- GeAs$_{2}$S (Pmn2$_{1}$): r2SCAN+rVV10 shear modulus G 22 GPa, modulus of elasticity 53 GPa
- CaZn$_{2}$OS$_{2}$(10-11) (P3m1): DFT-r2SCAN E$_{surf}$ 0.9 J/m^2
- Ca$_{2}$GeN$_{2}$ (P4$_{2}$/mbc): DFT-r2SCAN net transport spin polarization along the majority-spin direction 0.00 %, lowest Drude plasma frequency in any crystal direction 0.27 eV, maximum plasma frequency over all directions 1.28 eV, ρ × λ 239.3 10⁻¹⁶ Ω m², best-axis ρλ product 92.0 10⁻¹⁶ Ω m², rms Fermi velocity 2.55 10⁵ m/s
- In$_{3}$AsS$_{3}$ (Cm): r2SCAN+rVV10 r2SCAN-BTE κ$_{l}$ ∥ a at 300 K 2.28 W/(m K), κ$_{lat}$,b (300 K, BTE, r2SCAN) 3.72 W/(m K), c-axis lattice thermal conductivity at 300 K from the Boltzmann transport equation with r2SCAN 1.63 W/(m K), phonon mean free path at which the normalized cumulative κ$_{L}$ reaches 0.5 (BTE with r2SCAN, T = 300 K) 28.7 nm, Tr(κ$_{L}$)/3 of the isotopically pure material at 300 K (BTE, r2SCAN functional) 2.48 W/(m K), 4-phonon to total scattering rate ratio for heat-carrying modes (phonon BTE, r2SCAN, 300 K) 35.0 %
- Ba$_{2}$Ta$_{5}$Nb$_{9}$WO$_{32}$ (P1): DFT-r2SCAN V/N 13 A^3/atom
- TeSe$_{2}$ (R-3m): HSE06+D3, of the electrons alone, at long wavelengths optical birefringence 1.744, refractive index 4.127
- BaSnN$_{2}$ (R-3m): DFT-HSE06 calculated E$_{gap}$ 1.8 eV
- Bi$_{9}$Te (Pmma): r2SCAN+rVV10 intermediate-to-maximum principal plasma frequency ratio 0.56, solar absorptance α$_{s}$ (flat surface) 19 %, visible light transmittance of a film 10 nm thick 14 %, plasmonic figure of merit −ε′/ε″ at 633 nm 1.13, reflectance at 633 nm 83 %, polarization-dependent reflectance difference (633 nm) 12 points
- Sc5GeTe4 (I4/m): Eliashberg theory (on r2SCAN's linear response, with PBEsol's spin-orbit correction) electronic heat capacity coefficient calculated with r2SCAN, after any correction for spin-orbit interaction 21.53 mJ/(mol K²), superconducting transition temperature from anisotropic Eliashberg theory in r2SCAN, including any correction for spin-orbit coupling 0.1 K, EPC constant λ 0.34, superconducting critical temperature T$_{c}$ from the isotropic Eliashberg equations 0.0 K, electron–phonon coupling constant times mean square phonon energy (r2SCAN, including any spin–orbit correction) 115 meV², logarithmic average phonon frequency ω$_{log}$ in r2SCAN, including any spin-orbit correction 15.1 meV
- K$_{2}$MgSb (P4/nmm): DFT-r2SCAN minimum ħω_p over polarizations 0.03 eV, intermediate-to-maximum principal plasma frequency ratio 1, solar absorptance α$_{s}$ (flat surface) 71 %, visible light transmittance of a film 200 nm thick 21 %, plasmonic figure of merit −ε′/ε″ at 555 nm 0.00, reflectance at 555 nm 16 %
- Mn$_{3}$FePt$_{6}$ (Cm): DFT-r2SCAN E$_{form}$ -0.5 eV per atom
- LiCaBiN$_{2}$ (Pmmm): DFT-r2SCAN E$_{form}$ -0.5 eV per atom
- CsRbCdSnTe$_{4}$ (I222): DFT-HSE06 calculated minimum direct energy gap 1.97 eV, calculated band gap in the presence of spin-orbit coupling 1.28 eV
- spinel CdIn$_{2}$Se$_{4}$: DFT-HSE06 calculated E$_{gap}$ 1.1 eV; vs experiment: CdIn2Se4 (P-42m): band gap 1.55 eV (photocurrent spectral response in a photoelectrochemical cell)
- VWSe$_{2}$S$_{2}$ (P-6m2): r2SCAN+rVV10 E$_{form}$ -0.8 eV per atom
- LuCoGe (P-62m), double counting: fixed, bands: r2scan, kelvin: 600: r2SCAN+DMFT at 600 K with a fixed double counting relative resistivity variation (assumed scattering rate 1/τ → 0.1/τ) 67 %
- TlCuO$_{2}$ (R-3m): r2SCAN+U bulk modulus 111 GPa
- W$_{4}$IrAl$_{2}$ (I4/mmm): SCAN magnetic moment per atom 0.0 μB/atom
- Na2SnGeBr6 (R3), (10-11) surface: r2SCAN+rVV10 E$_{surf}$ 0.2 J/m^2
- Ta$_{6}$O(01-1) (P-1): DFT-r2SCAN E$_{surf}$ 2.6 J/m^2
- TiV5C6 (C2/m): DFT-r2SCAN shear modulus G 221 GPa, modulus of elasticity 535 GPa
- Ca$_{2}$Sb$_{2}$Te$_{2}$S$_{3}$ (P-3m1): HSE06+D3 calculated E$_{gap}$ 1.3 eV
- Pt2ZrO4 (I41/a): DFT-r2SCAN E$_{form}$ -1.7 eV per atom
- WC-type TaAs: DFT-r2SCAN shear modulus G 113 GPa, modulus of elasticity 282 GPa